Simulation summary

At the HSE06+D4 level, InGaO₃ (Cm) ((010)-plane biaxial strain: -0.8%) shows a computed band gap of 3.2 eV. Experimentally, unstrained InGaO3 (β-Ga2O3 type, C2/m) has a band gap of 3.3 eV (approximate).

According to r2SCAN, Al₄SbAs₃ (P-43m) ((001)-plane biaxial strain: -0.75%) has a computed band gap of 1.1 eV.

At the LDA level, GaB₂Al₃Sb₆ (P31m) shows a computed band gap of 0.0 eV.

According to r2SCAN, K₃ScCl₆ (Fm-3m) has a computed band gap of 4.6 eV.

According to RPBE, LaYO3 (P3m1) (-1.5% uniaxial strain along [1-100]) (remark: doubtful: the k-points may have missed a band edge, or a crossing of bands) has a computed band gap of 4.1 eV.

At the HSEsol level, Bi₂YAlO₆ (P4/mmm) shows a computed band gap of 0.7 eV.

At the GW (G₀W₀@PBE) level, PbTe (P6₃/mmc) (remark: doubtful: the step to a band edge, which was taken from another method's bands, may not hold here) shows a computed band gap of 0.3 eV. In the lab, PbTe (phase not stated) shows a band gap of 0.3 eV (300 K, direct, at L point).

At the PBE+D3(BJ) level, Sr₆N₂PSb (P4/mmm) shows a computed band gap of 0.3 eV.

According to PBE, cubic BaTiO₃ (Pm-3m) (+1.5% [111] uniaxial strain) has a computed band gap of 1.8 eV. In experiments on unstrained BaTiO3 (Pm-3m), the band gap is 3.41 eV (thermal gap from high-temperature equilibrium conductivity (above 600 C), conductivity minimum vs PO2).

According to PBEsol, ZrTaMn (Imma) ((010)-plane biaxial strain: -3%) has a computed band gap of 0.0 eV.

At the HSE06@PBE level, Ba2CaWO6 (I4/m) shows a computed band gap of 4.7 eV. Experiment gives it a band gap of 3.6 eV (powder, diffuse reflectance).

At the PBE0@PBE level, BiTeCl (P6₃mc) shows a computed band gap of 2.3 eV. In experiments on it, the band gap is 0.77 eV (an absorption edge that doping may raise slightly, at 5 K, by infrared transmission, on thin flakes).

At the r2SCAN+rVV10 level, CuPt-type InGaAs₂ ((0001)-plane biaxial strain: -1%) (remark: doubtful: the gap is so narrow that the bands may be crossed or inverted) shows a computed band gap of 0.1 eV. In the lab, Ga0.5In0.5As (alloy) shows a band gap of 0.8 eV (polycrystal, 100 K, direct, n = 5e16 to 2.5e18 cm-3, photoconductivity).

According to r2SCAN, Ru₂Ge₃ (P-4c2) has a computed band gap of 0.5 eV. Measurements on Ru2Ge3 (P-4c2) find a band gap of 0.34 eV (high-temperature, thermal gap).

According to PBE, θ-Al2O3 (C2/m) (+1% biaxial strain in the (001) plane) has a computed band gap of 4.3 eV. In experiments on unstrained Al2O3 (θ, C2/m), the band gap is 7.4 eV.

According to HSE06@PBE, Li₇NbO₆ (R3) ((0001)-plane biaxial strain: -1%) has a computed band gap of 5.9 eV.

At the r2SCAN level, rock-salt CsBr (Fm-3m) (-4.5% biaxial strain in the (001) plane) shows a computed band gap of 5.0 eV. As measured, unstrained CsBr (Pm-3m) has a band gap of 7.3 eV.

At the HSE06@PBE level, HfZrO₄ (P2₁/m) shows a computed band gap of 6.3 eV.

According to PBE0, KScSn₂O₆ (Amm2) has a computed band gap of 3.7 eV.

According to LDA, a nanosheet of FeSe (uniaxial strain of +2% parallel to the shortest primitive vector) (remark: doubtful) has a computed band gap of 0.0 eV.

At the LDA level, YGeSbTe4 (I-4m2) shows a computed band gap of 0.0 eV.

According to LDA, Ge₂SbGaTe₅ (P3m1) (biaxially strained by +1.5% in the (0001) plane, cell otherwise fixed) has a computed band gap of 0.0 eV.

At the HSEsol level, Cd3Hg3SSe5 (P3m1) shows a computed band gap of 0.3 eV.

According to PBE, Sc₃In₂N₅ (C2/m) (uniaxial [001] strain of +1%, laterally clamped) has a computed band gap of 1.2 eV.